At the LDA level, BaAg2Ga3 intermetallic [No. 191] shows a mean atomic volume of 20.2 Å3/atom.

At the AM05 level, the magnesium zinc oxide Mg3ZnO4 [No. 65] (2 GPa) shows a mean atomic volume of 9.5 Å3/atom.

As measured, Li2AgSn (Fm-3m) has a volume of 17.68 Å³/atom (diffraction). According to r²SCAN, Li2AgSn intermetallic [No. 225] has a mean atomic volume of 17.0 Å3/atom.

At the vdW-DF2 level, Mg2LaZn2 intermetallic [No. 139] (-2% (110) biaxial strain) shows a mean atomic volume of 23.2 Å3/atom.

According to PBEsol, Hf2MoIn [P4/mmm] (at 2 GPa) has a mean atomic volume of 19.2 Å3/atom.

According to HSE06, Cr2Rh intermetallic [No. 227] has a mean atomic volume of 11.9 Å3/atom.

According to HSE06, Cd4SnSe5 [I4/mmm] has a mean atomic volume of 23.8 Å3/atom.

According to r²SCAN, In7P2As2Sb3 [R3m] (-1.2% uniaxial strain along [0001]) has a mean atomic volume of 30.3 Å3/atom.

According to rVV10, Cu5SbTe2 [No. 139] has a mean atomic volume of 19.6 Å3/atom.

According to PET-OMat-S (machine-learned potential), KAg3ZrSe4 [P-43m] (-0.8% uniaxial strain along [110]) has a mean atomic volume of 30.9 Å3/atom.

At the PBEsol+D3(BJ) level, C3IN [No. 11] (remark: doubtful: it relaxed to a cell whose proportions differ from the given one's by over 8%) shows a mean atomic volume of 19.6 Å3/atom.

According to HSE06, the niobium tantalum germanide NbTaGe [No. 69] has a mean atomic volume of 17.1 Å3/atom.

At the PET-OMat-S (machine-learned potential) level, Au2In7Sn [P1] shows a mean atomic volume of 26.0 Å3/atom.

According to PBEsol, GeSi7 [P-4m2] has a mean atomic volume of 20.4 Å3/atom.

According to SevenNet-0 (machine-learned potential), NbPt intermetallic [No. 51] (+0.8% strain applied along the [001] axis) has a mean atomic volume of 16.7 Å3/atom.

According to r2SCAN+D4, BaSrCa2O2Te2 [No. 156] (+1.2% (0001) biaxial strain) has a mean atomic volume of 29.7 Å3/atom.